DFT results

compound  symmetry  system  functional  remark  result  experimental value
trigonal Mg1 Pb5 Se3 Te3  P3m1, #156  -  PET-OMat-S (machine-learned potential)  -  formation enthalpy -0.44 eV per atom  -
TiC  Fm-3m  on the lattice of VC  revPBE  -  ν_VRH 0.254; polycrystalline longitudinal elastic wave velocity vl 11.31 km/s; aggregate shear-wave velocity VS 6.495 km/s; elastic Debye temperature θD 1028 K  unstrained TiC (Fm-3m): Poisson's ratio = 0.19 (ceramic, 298 K, hot-pressed, pulse echo overlap), longitudinal speed of sound = 10.12 km/s (ceramic, ultrasonic pulse-echo), transverse speed of sound = 6.1 km/s (ceramic, 96% dense, pulse-echo ultrasonic), Debye temperature = 845 K (calorimetric, per gram-atom basis, average or preferred value, low-temperature heat capacity)
trigonal magnesium cadmium zinc oxide (MgCd3Zn2O6)  P3m1, #156  -  DFT-LDA  doubtful: it includes the strain energy of another functional's geometry  formation enthalpy -1.48 eV per atom  -
cubic potassium niobium oxide  Pm-3m, #221  +0.75% shear strain between [001] and [110]  HSE03  -  calculated direct band gap 3.071 eV  -
tin cadmium selenide (SnCdSe2)  -  2D sheet  GGA-PBE  doubtful  EA 4.11 eV  -
rhombohedral lead silicide (Pb3Si)  R3m, #160  -  MACE-MPA-0 (machine-learned potential)  -  lowest q = 0 optical phonon frequency ν_opt (minus sign if imaginary) 28.35 cm^-1  -
B2 AuZn  Pm-3m, #221  -  GGA-PBEsol  -  average DOS within approximately ±0.4 eV of the Fermi level 0.242 states/eV per atom  -
lacunar spinel Mo4GaS8  F-43m, #216  -  GGA-PBE  doubtful: the run may have ended in a false, metastable or unconverged electronic or spin state  electron spin polarization in an energy window around EF -15.08 %; highest spin magnetic moment among all atomic sites 0.118 Bohr magnetons  -
tetragonal Cu15Al4 intermetallic  P4/mmm, #123  -  PBE+D3(BJ)  -  average DOS within approximately ±0.4 eV of the Fermi level 0.294 states/eV per atom  -
orthorhombic hafnium niobium titanium silicide (HfNbTi2Si4)  Pmmm, #47  -  GGA-PBEsol  -  average DOS within approximately ±0.2 eV of the Fermi level 0.571 states/eV per atom  -
GeSi5  P2/m  on the lattice of SnSi5  GGA-PBE  -  calculated direct band gap 0.760 eV  -
trigonal hafnium tin titanium nitride (HfSnTiN3)  P3m1, #156  -  r²SCAN  -  formation enthalpy -1.21 eV per atom  -
Bi2 S2 Sb2 Se3 Te1  -  2D sheet  HSE06@PBE  -  calculated direct band gap 1.329 eV  -
tetragonal scandium indium aluminum nitride (Sc2InAlN4)  P4/mmm, #123  -  PET-OMAD-S (machine-learned potential)  -  lowest q = 0 optical phonon frequency ν_opt (minus sign if imaginary) -38.89 cm^-1  -
CdNiCl4  C2/m  +1.2% uniaxial strain along [010]  rVV10  -  highest spin magnetic moment among all atomic sites 1.495 Bohr magnetons; strain-induced change in total energy 0.597 meV per atom; σ (uniaxial, tension positive) 0.702 GPa  -
tetragonal perovskite barium titanium oxide  -  -  MACE-MPA-0 (machine-learned potential)  -  lowest q = 0 optical phonon frequency ν_opt (minus sign if imaginary) -149.9 cm^-1  -
monoclinic H2 K1 Na1 S2  Pm, #6  -  GGA-PBE  -  hole conductivity effective mass (directional harmonic mean) 1.047 m_0  -
tetragonal strontium dioxide  I4/mmm, #139  -  rSCAN  -  calculated direct band gap 3.477 eV  -
TaMoN2  P-6m2  -  revTPSS  -  average DOS within approximately ±0.2 eV of the Fermi level 0.456 states/eV per atom; average Fermi velocity 4.757 10⁵ m/s  -
rhombohedral lithium rhodium oxide (LiRhO2)  R-3m, #166  -  SevenNet-l3i5 (machine-learned potential)  -  volume per atom 12.0 A^3/atom  -
monoclinic tantalum niobium carbide (Ta2NbC3)  C2/m, #12  Immm order  GGA-PBE  -  calculated band gap 0.00 eV  -
1T-tin(IV) selenide  P-3m1, #164  -1% biaxial strain in the (0001) plane  LDA+SOC  -  strain-induced change in total energy 1.797 meV per atom; half-trace of the in-plane stress tensor (compression negative) -1.182 GPa  -
TiPt2S2Se4  -  sheet, +2% uniaxial strain along a shortest lattice vector, other dimensions held  GGA-PBEsol  -  hole conductivity effective mass (directional harmonic mean) 0.416 m_0; strain-induced change in total energy 3.242 meV per atom; uniaxial stress (tension positive) 1.509 N/m  -
orthorhombic FeMnNi intermetallic  Fmm2, #42  -1% uniaxial strain along [100]  GGA-PBE  -  average DOS within approximately ±0.4 eV of the Fermi level 1.315 states/eV per atom; highest spin magnetic moment among all atomic sites 2.020 Bohr magnetons; strain-induced change in total energy 0.530 meV per atom; σ (uniaxial, tension positive) -1.572 GPa  -
half-Heusler TaFeSb  F-43m  -  GW (G₀W₀@PBE)  -  calculated band gap 0.57 eV  band gap = 0.53 eV (room-temperature FTIR reflectance)
beta-quartz silicon dioxide  -  +0.5% uniaxial strain along [1-100]  PBE+D3(BJ)  doubtful  hole conductivity effective mass (directional harmonic mean) 2.999 m_0  -
orthorhombic Ge1 O4 Si1  P21212, #18  at 2 GPa  PET-OMAD-S (machine-learned potential)  -  volume per atom 8.4 A^3/atom  -
monoclinic scandium copper indium oxide (ScCu2InO4)  C2/m, #12  -  GGA-PBEsol  -  lowest q = 0 optical phonon frequency ν_opt (minus sign if imaginary) 60.53 cm^-1  -
In2Ga3AlN6  Pm  +0.75% biaxial strain in the (001) plane  PBE+D3  -  calculated direct band gap 0.546 eV  -
hexagonal molybdenum rhenium telluride (MoReTe4)  P-6m2, #187  -  DFT-LDA  doubtful: it includes the strain energy of another functional's geometry  formation enthalpy 0.03 eV per atom  -
Ru3Rh2Al5  P4/mmm  -2% biaxial strain in the (100) plane  SevenNet-0 (machine-learned potential)  -  strain-induced change in total energy 7.814 meV per atom; half-trace of the in-plane stress tensor (compression negative) -4.327 GPa  -
antimony tritelluride  -  2D sheet, -1.5% biaxial strain in its plane  GGA-PBE  without LO-TO splitting  maximum zone-center phonon frequency (no LO-TO splitting) 175 cm^-1  -